Calculated properties

HSE06 run on trigonal discandium carbide in P-3m1, boron atom occupying a carbon lattice site (B_{C}), 1 of 9 replaced finished: substitution energy E_sub = 1.41 eV
HSE06 run on hexagonal Sc3RuCo2Sn3 (10-10) surface in P-62m, 6.4 Å thick finished: calculated band gap Eg = 0.00 eV
HSE06+D3(BJ) run on 1T-PtS2 in P-3m1, Li substituting for Pt, 1 in 9 (remark: doubtful) finished: calculated maximum bandgap in the neighbourhood of the Fermi energy = 0.424 eV, total spin moment per cell = 0.000 μB, largest on-site spin moment = 0.000 μB [measured: undoped PtS2 (P-3m1): band gap 0.7 eV (powder, quoted from Hulliger)]
r2SCAN run on AgCu9 in C2/m, (010) surface, 7.2 Å film (remark: doubtful) finished: N(E) within ~0.2 eV of EF = 0.311 states/eV per atom
r2SCAN+D3(BJ)-ATM run on monoclinic Mg2Cd2S3Se (010) surface in Cm, 8.2 Å thick finished: calculated band gap Eg = 2.82 eV
r2SCAN run on SrCuMnGe2 in I-4m2 finished: total magnetic moment per atom = 0.78 Bohr magnetons per atom
PBEsol run on tetragonal MgHfIr2 (110) surface in P4/mmm, 9.1 Å thick finished: workfunction = 4.55 eV
PET-OMat-S (machine-learned potential) run on tetragonal PuRu2Si2 in I4/mmm, germanium atom occupying a silicon lattice site (Ge_{Si}), 1 of 10 replaced finished: substitution energy E_sub = 0.67 eV
PBEsol run on orthorhombic Sc2NiIn2Sn4 in Cmmm finished: average volume per atom = 21.6 Å^3/atom
PBEsol run on Mg3BN3 in P63/m, neutral B interstitial, 28-atom cell, from the pure elements finished: E_f = 3.83 eV
vdW-DF-cx run on monoclinic Al2SeS2 in Cc (remark: doubtful: it includes the strain energy of another functional's geometry) finished: enthalpy of mixing ΔH_mix from the Imm2 end members Al2S3 and Al2Se3 = 5.552 meV/atom
r2SCAN+rVV10 run on Sc3Pd2Ni in P-3m1, (10-10) surface, 11.8 Å film finished: N(E) within ~0.2 eV of EF = 0.673 states/eV per atom
HSE06 run on Ti2GaC MAX phase in P6_3/mmc, tungsten atom occupying a titanium lattice site (W_{Ti}), 1 of 16 replaced finished: substitution energy E_sub = 0.99 eV
r2SCAN+D3(BJ) run on monoclinic Sc5CO5 in C2/m, neutral vacant oxygen site (Va_{O}) (site 1 of 3), supercell size: 33 atoms, reference: pure elements (remark: doubtful: it includes the strain energy of another functional's geometry) finished: E_f = 7.37 eV
r2SCAN run on monoclinic Rb2VSe5 in C2 (remark: not the ground state) finished: shortest interatomic contact = 2.258 Å
HSE03 run on tetragonal ordered PbS0.5Se0.5 (001) surface in P4/nmm, 12.3 Å thick finished: calculated band gap Eg = 1.44 eV [measured: bulk PbS0.5Se0.5 (alloy, Fm-3m): band gap 0.33 eV (300 K)]
r2SCAN run on orthorhombic TiTa5W6 in Immm finished: N(E) within ~0.4 eV of EF = 0.870 states/eV per atom
r2SCAN run on tetragonal Ir5Sn7 in I4mm, antimony atom occupying a tin lattice site (Sb_{Sn}) (site 2 of 3), 1 of 21 replaced finished: N(E) within ~0.4 eV of EF = 0.335 states/eV per atom
HSE06 run on orthorhombic K3F2Br in Immm, selenium atom occupying a bromine lattice site (Se_{Br}), 1 of 5 replaced finished: calculated maximum bandgap in the neighbourhood of the Fermi energy = 3.070 eV, calculated energy gap between occupied and unoccupied states = 1.621 eV, total spin moment per cell = 1 μB, largest on-site spin moment = 0.831 μB
PBEsol+DMFT run on tetragonal RuCuAl3 in I4mm finished: highest long-lived on-site d-electron moment in the paramagnetic (PM) phase = 0.065 μB, maximum short-time (τ = 0) d-shell moment = 1.367 μB, quasiparticle mass enhancement = 1.041
PBEsol run on hexagonal Zr2NiAsP in P6_3/mmc finished: incompressibility = 163 GPa
r2SCAN run on TaCo2NiSi5, (11-20) thin film, ~8 Å thick, indexed on the ordered crystal's axes, outermost Co replaced by Pt finished: N(E) within ~0.2 eV of EF = 0.370 states/eV per atom
r2SCAN run on Ti6MoCu in I4/mmm, (100) surface, 8.6 Å film finished: workfunction = 3.97 eV
MVS run on BaSbAs in P3m1, (11-20) surface, 14.4 Å film finished: workfunction = 3.61 eV